Calculated properties

r2SCAN run on tetragonal calcium lead sulfide Ca3PbS4 (P4/mmm, #123) finished: calculated smallest direct gap = 1.500 eV
r2SCAN0 run on Na4ZnAs2 (R-3m), -0.8% biaxial strain in the (0001) plane finished: calculated smallest direct gap = 2.261 eV
DD-PBE0 run on LiCuHfBr6 (R3) finished: calculated smallest direct gap = 4.200 eV
LMBJ run on cubic platinum nitride PtN2 (Pa-3, #205), uniaxial strain ∥ [001]: -0.75% finished: calculated smallest direct gap = 2.078 eV
PBEsol run on tetragonal RbNa2SbO4 (I-42m, #121), +2% equibiaxial strain in (001) finished: calculated smallest direct gap = 2.628 eV
revPBE0 run on TiPdGe (F-43m), +1.5% biaxial strain in the (110) plane finished: calculated smallest direct gap = 2.462 eV, energy relative to the unstrained cell = 6.235 meV/atom, mean in-plane stress, positive in tension = 3.563 GPa
HISS run on monoclinic CdGe2I6 (C2/m, #12) finished: calculated smallest direct gap = 3.222 eV
HISS run on trigonal La2CCl2 (P-3m1, #164), using the Gd2CCl2 cell parameters finished: calculated smallest direct gap = 1.083 eV
PBEsol+D3 run on rhombohedral Ca3Zn3BiAs2H3 (R3, #146), using the Ca3Zn3BiSb2H3 cell parameters finished: calculated smallest direct gap = 0.638 eV
HSE06 run on trigonal beryllium cadmium zinc oxide Be2CdZnO4 (P3m1, #156) finished: calculated smallest direct gap = 1.905 eV, hole mass (harmonic mean over directions) = 1.228 m_e
B3LYP run on orthorhombic Al6As5Sb (C222, #21), at 3 gigapascals finished: calculated smallest direct gap = 2.377 eV
HSE06 run on rhombohedral NaGeCl3 (R3c, #161), +1.5% equibiaxial strain in (0001) finished: calculated smallest direct gap = 4.965 eV
PBEsol run on SrLa2O2F4 (I4/mmm) finished: calculated smallest direct gap = 2.945 eV
M06-HF run on orthorhombic MgSnPSb (I212121, #24) finished: calculated smallest direct gap = 4.781 eV
BEEF-vdW run on triclinic Li2InAlSeS3 (P1, #1), -1.6% equibiaxial strain in (001) finished: calculated smallest direct gap = 2.624 eV
HSE03 run on triclinic TiTeSe2S2 (P-1, #2) finished: calculated smallest direct gap = 0.358 eV
DD-PBE0 run on orthorhombic Cu2ZnSiS2Se2 (Fmm2, #42), at 4 gigapascals finished: calculated smallest direct gap = 1.986 eV
HSE06 run on orthorhombic lead mercury sulfide PbHgS2 (Pmn21, #31), at 1 gigapascals finished: calculated smallest direct gap = 1.006 eV
MS-B86bl run on tetragonal AgAlSiSe4 (I-4, #82), uniaxial strain ∥ [001]: +1% finished: calculated smallest direct gap = 2.490 eV
LDA run on rhombohedral calcium gold nitride Ca2AuN (R-3m, #166) finished: calculated smallest direct gap = 0.670 eV
AM05 run on triclinic BaAg2HfSe3S (P1, #1) finished: calculated smallest direct gap = 1.379 eV
HSE06 run on monoclinic indium gallium nitride In4GaN5 (C2/m, #12), using the Sc4GaN5 cell parameters finished: calculated smallest direct gap = 2.251 eV [experiment: Ga0.2In0.8N (alloy, P63mc): band gap = 0.98 eV (film, 10 K, photoluminescence)]
HISS run on rhombohedral BAl3Sb4 (R3m, #160) (remark: doubtful) finished: calculated smallest direct gap = 0.478 eV
HSE06 run on rhombohedral lutetium gold telluride LuAuTe2 (R-3m, #166) finished: calculated smallest direct gap = 2.238 eV